Simulation summary

| Crystal | Symmetry | Functional | Remark | Volume [Å³ per atom] | measured |
|---|---|---|---|---|---|
| α-LiN₃ | - | PBEsol | - | 11 | - |
| Zr₃MoHf₂Ta₂C₄N₄ | #12 | r²SCAN | - | 12 | - |
| Ca₄Mg₂Co₃Rh | #5 | HSE06 | doubtful | 23 | - |
| CdSe | #136 | PBEsol | - | 30 | CdSe (P63mc): volume = 28.05 Å³/atom (diffraction) |
| BaPb₇Si₄O₁₆ | #6 | r²SCAN | - | 16 | - |
| Ba2YS3 | C2/m | r²SCAN | - | 28 | - |
| YCuAl | #189 | PET-MAD-S 1.6 (machine-learned potential) | - | 19 | - |
| ordered Sr₀.₂₅Ca₀.₇₅Au₂Al | #44 | r²SCAN | - | 22 | - |
| ordered YAgSe₀.₅S₀.₅Te | #8 | MACE-MPA-0 (machine-learned potential) | - | 27 | - |
| La3Au4Sn2 | C2/m | PBEsol | - | 24 | - |
| TiMo6 | C2/m | PBEsol | - | 15 | - |
| TaNbInC | #187 | r²SCAN | - | 16 | - |
| Co₂HfSiGe | #63 | HSE06 | - | 14 | - |
| Mg3Zn2STe4 | Cm | PET-MAD-S 1.6+D3(BJ) (machine-learned potential) | - | 29 | - |
| KSn₂S₄ | #8 | HSE06 | - | 30 | - |
| RbGaPH | #156 | HSE06 | - | 22 | - |